- orthorhombic Ge2Si4Ta2Zr in C222: PBEsol incompressibility 169 GPa
- TiCu3 in I4/mmm, on the lattice of TiAl3: HSE06 (remark: without LO-TO splitting) ω_max(Γ) 203 cm-1
- RbLiZnS2 in C2/c: DD-PBE0 calculated Eg 4.51 eV
- tetragonal PtS, biaxial ε∥ = -2.4%, (110) plane: HSE06 cell volume per atom 18.4 A^3/atom; vs lab value: unstrained PtS (P42/mmc): volume 18.36 Å³/atom (diffraction)
- triclinic Ag2Br2HgI2 in P1, biaxial ε∥ = +0.75%, (010) plane: PBEsol calculated Eg 1.07 eV
- BiGaO3 in Pcca, +2.4% uniaxial strain along [001]: PET-OMAD-S (machine-learned potential) cell volume per atom 14.0 A^3/atom
- trigonal S in P3_221, +3.6% [1-100]/[11-20] shear strain: HSE06+D3 mean nearest-neighbour distance 2.041 Å, shortest center-to-vertex distance in the S coordination polyhedron 2.038 Å, maximum distance from S to its first-shell neighbors 2.046 Å
- Pt5Sn in C2/m: PET-OMat-S (machine-learned potential) (remark: doubtful: it relaxed to a cell whose proportions differ from the given one's by over 8%) cell volume per atom 16.5 A^3/atom
- Nb8Te3S in I4mm: r2SCAN+D3(BJ) ΔHf -0.45 eV/atom
- Pt2AgCu in P4mm: PBEsol cell volume per atom 14.5 A^3/atom
- trigonal magnesium oxide MgO in P3m1: HSE06 calculated Eg 5.11 eV; vs lab value: MgO (cubic, Fm-3m): band gap 7.5 eV
- monoclinic CaCdF2H2O2 in Pm: r2SCAN maximum phonon frequency at Γ (simulation cell) 3606 cm-1, formation energy referenced to the Pmn21 phases of CaHOF and CdHOF -0.166 meV per atom